Simulation summary

Cs<sub>2</sub>MoI<sub>6</sub> [P-3m1, #164] by r2SCAN => crystallographic density D<sub>x</sub> 4.791 g/cm3, average distance from each atom to its closest neighbor 3.065 Å, cell length a 8.140 Å, unit-cell edge length c 6.784 Å, average I nearest-neighbor distance 2.783 Å
hcp elemental silver by r2SCAN => crystallographic density D<sub>x</sub> 10.33 g/cm3, average distance from each atom to its closest neighbor 2.903 Å, cell length a 2.903 Å, unit-cell edge length c 4.753 Å, mean Ag–neighbor distance (12 nearest neighbors) 2.905 Å [experiment: a = 2.93, c = 4.79 Å (diffraction); Ag (Fm-3m): density = 10.5 g/cm³ (bulk)]
Cr3Si-type trimolybdenum silicide by r2SCAN => crystallographic density D<sub>x</sub> 8.973 g/cm3, average distance from each atom to its closest neighbor 2.517 Å, cell length a 4.890 Å, mean Mo–neighbor distance (14 nearest neighbors) 2.841 Å [experiment: density = 8.97 g/cm³ (cubic, theoretical density), a = 4.89 Å (cubic)]
InHS [P-1] by HSE06+D3 => crystallographic density D<sub>x</sub> 3.611 g/cm3, average distance from each atom to its closest neighbor 1.926 Å, cell length a 3.874 Å, unit-cell edge length b 3.874 Å, unit-cell edge length c 10.47 Å, mean S–neighbor distance (3 nearest neighbors) 2.517 Å
3R-tantalum(IV) sulfide by r²SCAN+D3(BJ) => crystallographic density D<sub>x</sub> 6.988 g/cm3, average distance from each atom to its closest neighbor 2.465 Å, cell length a 3.319 Å, unit-cell edge length c 18.31 Å, mean Ta–neighbor distance (6 nearest neighbors) 2.466 Å [experiment: a = 3.32, c = 17.9 Å (3R); TaS2 (phase not stated): density = 6.86 g/cm³]
Na<sub>2</sub>TiAlTe<sub>4</sub> [P-3m1, #164], (1,1) superlattice by r2SCAN => crystallographic density D<sub>x</sub> 4.875 g/cm3, average distance from each atom to its closest neighbor 2.919 Å, cell length a 4.072 Å, unit-cell edge length c 14.97 Å, mean Ti–neighbor distance (6 nearest neighbors) 2.848 Å, mean Al–neighbor distance (6 nearest neighbors) 2.816 Å
IrIn4 [Fmmm] by PBEsol => crystallographic density D<sub>x</sub> 9.123 g/cm3, average distance from each atom to its closest neighbor 2.721 Å, cell length a 6.233 Å, unit-cell edge length b 6.251 Å, unit-cell edge length c 12.17 Å, mean In–neighbor distance (9 nearest neighbors) 3.141 Å
Ba<sub>2</sub>Ag<sub>2</sub>BiSb [P-3m1, #164], (2,2) superlattice by PBEsol => crystallographic density D<sub>x</sub> 7.301 g/cm3, average distance from each atom to its closest neighbor 3.073 Å, cell length a 4.861 Å, unit-cell edge length c 18.25 Å, mean Bi–neighbor distance (3 nearest neighbors) 2.807 Å, mean Sb–neighbor distance (3 nearest neighbors) 2.807 Å
La2Ni2Sn2SiGe [Amm2], 1 + 1 superlattice by r2SCAN => crystallographic density D<sub>x</sub> 7.191 g/cm3, average distance from each atom to its closest neighbor 2.627 Å, cell length a 4.390 Å, unit-cell edge length b 4.357 Å, unit-cell edge length c 17.71 Å, mean Si–neighbor distance (4 nearest neighbors) 2.406 Å
MnFeCoGa [Pmm2], 2 + 2 superlattice by r2SCAN (remark: doubtful: the cell may not be fully relaxed) => crystallographic density D<sub>x</sub> 8.067 g/cm3, cell length a 4.047 Å, unit-cell edge length b 4.082 Å, unit-cell edge length c 5.966 Å, mean Mn–neighbor distance (8 nearest neighbors) 2.552 Å, mean Fe–neighbor distance (8 nearest neighbors) 2.492 Å
Co<sub>2</sub>SiGe [C2/m, #12], (2,2) superlattice by r2SCAN => crystallographic density D<sub>x</sub> 7.483 g/cm3, average distance from each atom to its closest neighbor 2.342 Å, cell length a 11.02 Å, unit-cell edge length b 3.743 Å, unit-cell edge length c 4.809 Å, interaxial angle β in the conventional cell 102.0 degrees
TiAlB<sub>4</sub> [P6/mmm, #191], (2,2) superlattice by r2SCAN => crystallographic density D<sub>x</sub> 3.848 g/cm3, average distance from each atom to its closest neighbor 1.939 Å, cell length a 3.002 Å, unit-cell edge length c 13.06 Å, mean Ti–neighbor distance (12 nearest neighbors) 2.391 Å, mean Al–neighbor distance (12 nearest neighbors) 2.372 Å
Hf<sub>2</sub>Zr<sub>2</sub>C<sub>3</sub>S [Cmmm, #65], (1,1) superlattice by r2SCAN => crystallographic density D<sub>x</sub> 9.056 g/cm3, average distance from each atom to its closest neighbor 2.344 Å, cell length a 6.872 Å, unit-cell edge length b 9.610 Å, unit-cell edge length c 3.374 Å, mean Hf–neighbor distance (6 nearest neighbors) 2.408 Å
InCrFCl<sub>2</sub> [P4/mmm, #123] by r2SCAN => crystallographic density D<sub>x</sub> 4.064 g/cm3, average distance from each atom to its closest neighbor 2.471 Å, cell length a 5.148 Å, unit-cell edge length c 3.958 Å, mean Cl–neighbor distance (2 nearest neighbors) 2.574 Å
GdYRu<sub>2</sub>Pd<sub>2</sub> [Pmma, #51], (2,2) superlattice by PBEsol => crystallographic density D<sub>x</sub> 10.33 g/cm3, average distance from each atom to its closest neighbor 2.727 Å, cell length a 5.021 Å, unit-cell edge length b 5.356 Å, unit-cell edge length c 7.906 Å, mean Y–neighbor distance (16 nearest neighbors) 3.156 Å
PNBr<sub>2</sub> [Cmc2<sub>1</sub>, #36] by HSE06+D3 => crystallographic density D<sub>x</sub> 2.916 g/cm3, average distance from each atom to its closest neighbor 1.871 Å, cell length a 12.93 Å, unit-cell edge length b 7.346 Å, unit-cell edge length c 4.911 Å, average Br nearest-neighbor distance 2.180 Å [experiment: PNBr2 (Pnma): density = 3.18 g/cm³ (single crystal, X-ray)]
LaPtGe2 [Cmcm] by r2SCAN => crystallographic density D<sub>x</sub> 9.389 g/cm3, average distance from each atom to its closest neighbor 2.691 Å, cell length a 4.430 Å, unit-cell edge length b 17.27 Å, unit-cell edge length c 4.432 Å, mean Pt–neighbor distance (5 nearest neighbors) 2.517 Å [experiment: a = 4.377, b = 17.186, c = 4.394 Å (X-ray diffraction, on the paper's own axes)]
V<sub>3</sub>Ru [Cmcm, #63] by r2SCAN => crystallographic density D<sub>x</sub> 7.982 g/cm3, average distance from each atom to its closest neighbor 2.544 Å, cell length a 5.976 Å, unit-cell edge length b 8.401 Å, unit-cell edge length c 4.208 Å, mean V–neighbor distance (8 nearest neighbors) 2.577 Å
Mo<sub>2</sub>W<sub>2</sub>Ir<sub>2</sub>PtAg [Pm, #6], (2,2) superlattice by r2SCAN => crystallographic density D<sub>x</sub> 17.02 g/cm3, average distance from each atom to its closest neighbor 2.745 Å, cell length a 8.960 Å, unit-cell edge length b 2.760 Å, unit-cell edge length c 9.838 Å, interaxial angle β in the conventional cell 90.00 degrees
CaAu<sub>2</sub>Sn<sub>2</sub> [C2/m, #12] by r2SCAN => crystallographic density D<sub>x</sub> 9.126 g/cm3, average distance from each atom to its closest neighbor 2.838 Å, cell length a 11.06 Å, unit-cell edge length b 4.540 Å, unit-cell edge length c 5.201 Å, interaxial angle β in the conventional cell 110.7 degrees
ZnSiSbAs [C2], 3 + 3 superlattice by HSE06 => crystallographic density D<sub>x</sub> 4.926 g/cm3, average distance from each atom to its closest neighbor 2.459 Å, cell length a 8.277 Å, unit-cell edge length b 11.38 Å, unit-cell edge length c 13.11 Å, interaxial angle β in the conventional cell 108.2 degrees
Cu<sub>4</sub>Sn<sub>2</sub>BiSb [P-6m2, #187], (2,2) superlattice by r2SCAN => crystallographic density D<sub>x</sub> 8.733 g/cm3, average distance from each atom to its closest neighbor 2.622 Å, cell length a 4.211 Å, unit-cell edge length c 20.36 Å, mean Sb–neighbor distance (6 nearest neighbors) 2.734 Å, mean Bi–neighbor distance (6 nearest neighbors) 2.773 Å
L12 TiZn<sub>3</sub> by r2SCAN => crystallographic density D<sub>x</sub> 6.931 g/cm3, average distance from each atom to its closest neighbor 2.744 Å, cell length a 3.881 Å, mean Zn–neighbor distance (12 nearest neighbors) 2.744 Å [experiment: a = 3.94 Å (L1_2)]
Ag<sub>2</sub>AlInSe<sub>4</sub> [P2<sub>1</sub>, #4], (2,2) superlattice by r2SCAN => crystallographic density D<sub>x</sub> 5.265 g/cm3, average distance from each atom to its closest neighbor 2.459 Å, cell length a 8.371 Å, unit-cell edge length b 5.962 Å, unit-cell edge length c 8.512 Å, interaxial angle β in the conventional cell 90.03 degrees